formula & space group & case & theory & remark & result & measured \\
\hline
SrCaMg4In2Sn2 & Amm2 & - & HSE12 & - & density of states within about 0.2 eV of the Fermi level 0.210 states/eV per atom & - \\
SrPdCu4 & P-6m2 & - & MS-PBEl & - & density of states within about 0.2 eV of the Fermi level 0.288 states/eV per atom & - \\
CoCuAl2 & Cmme & - & HSE & - & density of states within about 0.2 eV of the Fermi level 0.072 states/eV per atom & - \\
rock-salt InN & Fm-3m & +2.25% shear strain between [110] and [001] & GGA-PBEsol & - & density of states within about 0.2 eV of the Fermi level 0.016 states/eV per atom; energy relative to the unstrained cell 2.462 meV/atom; shear stress 2.810 GPa & - \\
LaPt & No. 194 & - & MS-PBEl & - & density of states within about 0.2 eV of the Fermi level 0.547 states/eV per atom; mean Fermi velocity 5.626 10⁵ m/s & - \\
LaPd$_2$SbAs & No. 63 & - & HISS & - & density of states within about 0.2 eV of the Fermi level 0.232 states/eV per atom & - \\
Si$_5$C$_2$Ge$_2$Sn & No. 160 & - & HSE & - & density of states within about 0.2 eV of the Fermi level 0.153 states/eV per atom & - \\
NiCuAl2 & Cm & - & LDA & - & density of states within about 0.2 eV of the Fermi level 0.232 states/eV per atom; mean Fermi velocity 8.361 10⁵ m/s; Drude plasma energy (mean over directions) 6.181 eV; resistivity times mean free path, ρλ (mean over directions) 12.03 10⁻¹⁶ Ω m² & - \\
TiAu$_4$Ag & No. 12 & lattice parameters set to HfAu$_4$Ag values & HSE & - & density of states within about 0.2 eV of the Fermi level 0.485 states/eV per atom & - \\
NbAg4 & I4/m & -2% biaxial strain in the (001) plane & r²SCAN & - & density of states within about 0.2 eV of the Fermi level 0.806 states/eV per atom; energy relative to the unstrained cell 4.586 meV/atom; mean in-plane stress, positive in tension -2.508 GPa & - \\
Pb$_4$CGe$_3$ & No. 115 & (001) biaxial strain, ε = -1.5% & rev-vdW-DF2 & - & density of states within about 0.2 eV of the Fermi level 0.254 states/eV per atom; energy relative to the unstrained cell 2.087 meV/atom; mean in-plane stress, positive in tension -0.824 GPa & - \\
Sn3Si5 & R3m & at 8 GPa & GGA-PBEsol & - & density of states within about 0.2 eV of the Fermi level 0.074 states/eV per atom & - \\
Al$_2$W$_5$ & No. 166 & - & HSE & - & density of states within about 0.2 eV of the Fermi level 0.472 states/eV per atom & - \\
Hf$_3$TiRh$_2$ & No. 99 & - & GGA-PBEsol & - & density of states within about 0.2 eV of the Fermi level 0.705 states/eV per atom; shear modulus (Hill average) 67.29 GPa; Young's modulus (Hill average) 177.4 GPa; elastic constant C11 240.6 GPa; elastic constant C12 129.6 GPa; elastic constant C13 128.7 GPa & - \\
Hf$_2$PdGa & No. 225 & - & LDA & - & density of states within about 0.2 eV of the Fermi level 1.218 states/eV per atom & - \\
Zr$_3$SSe$_3$Te$_2$ & No. 156 & - & HSE06+D3(BJ) & - & density of states within about 0.2 eV of the Fermi level 0.128 states/eV per atom & - \\
V3Cu & Pm-3n & - & r²SCAN+rVV10 & - & density of states within about 0.2 eV of the Fermi level 1.155 states/eV per atom; spin polarisation near the Fermi level 35.53 %; largest spin moment on one atom 0.413 μB & - \\
BaCu & R-3m & - & MS1 & - & density of states within about 0.2 eV of the Fermi level 0.655 states/eV per atom & - \\
HfW$_2$C$_3$ & No. 164 & lattice parameters set to HfNb$_2$C$_3$ values & GGA-PBEsol & - & density of states within about 0.2 eV of the Fermi level 0.471 states/eV per atom; Drude plasma energy (mean over directions) 5.503 eV; Drude plasma energy (in the basal plane) 5.513 eV; Drude plasma energy (along c) 5.482 eV; resistivity times mean free path, ρλ (mean over directions) 9.066 10⁻¹⁶ Ω m²; resistivity times mean free path, ρλ (in the basal plane) 8.881 10⁻¹⁶ Ω m² & - \\
Pt$_8$NiPd & No. 83 & under biaxial strain of +1.6% in the (001) plane, other dimensions fixed & r²SCAN & doubtful: the run may have ended in a false, metastable or unconverged electronic or spin state & density of states within about 0.2 eV of the Fermi level 1.385 states/eV per atom; spin polarisation near the Fermi level -24.69 %; largest spin moment on one atom 1.103 μB; energy relative to the unstrained cell 12.00 meV/atom & - \\
Nb$_2$W$_3$Co$_4$ & No. 164 & - & AM05 & - & density of states within about 0.2 eV of the Fermi level 1.258 states/eV per atom; spin polarisation near the Fermi level -26.13 %; largest spin moment on one atom 1.480 μB & - \\
Al3GaN2As2 & Amm2 & - & vdW-DF2 & - & density of states within about 0.2 eV of the Fermi level 0.138 states/eV per atom & - \\
W$_2$RhCu & No. 139 & - & vdW-DF-cx & - & density of states within about 0.2 eV of the Fermi level 1.060 states/eV per atom; mean Fermi velocity 3.451 10⁵ m/s & - \\
Sr$_3$Fe$_2$O$_5$ & No. 71 & - & GGA-PBEsol & - & density of states within about 0.2 eV of the Fermi level 0.492 states/eV per atom; spin polarisation near the Fermi level -69.78 %; largest spin moment on one atom 2.190 μB & ordered moment = 2.76 μB (for Fe, 1.4 K, neutron powder diffraction) \\
ZrSiCSn & No. 156 & - & SCAN+rVV10 & - & density of states within about 0.2 eV of the Fermi level 0.498 states/eV per atom; mean Fermi velocity 2.937 10⁵ m/s & - \\
Sr6AsN & C2/m & -2% uniaxial strain along [100] & TASK & - & density of states within about 0.2 eV of the Fermi level 0.695 states/eV per atom & - \\
TaNiSi & No. 216 & at 20 gigapascals & GGA-PBEsol & - & density of states within about 0.2 eV of the Fermi level 0.681 states/eV per atom; mean Fermi velocity 4.077 10⁵ m/s; Drude plasma energy (mean over directions) 5.063 eV; resistivity times mean free path, ρλ (mean over directions) 8.625 10⁻¹⁶ Ω m² & - \\
Ir7Rh2 & P-31m & - & MS0 & - & density of states within about 0.2 eV of the Fermi level 0.919 states/eV per atom & - \\
BaTl2 & Imma & - & rev-vdW-DF2 & - & density of states within about 0.2 eV of the Fermi level 0.310 states/eV per atom & - \\
InAl$_3$P$_4$ & No. 139 & lattice parameters set to InAl$_3$As$_4$ values & r²SCAN & - & density of states within about 0.2 eV of the Fermi level 0.480 states/eV per atom & - \\
Zr$_2$CoGe & No. 11 & - & HSE & - & density of states within about 0.2 eV of the Fermi level 0.748 states/eV per atom & - \\
Sr$_2$MnO$_3$ & No. 71 & - & LDA & - & density of states within about 0.2 eV of the Fermi level 0.204 states/eV per atom; spin polarisation near the Fermi level -28.87 %; largest spin moment on one atom 3.063 μB & - \\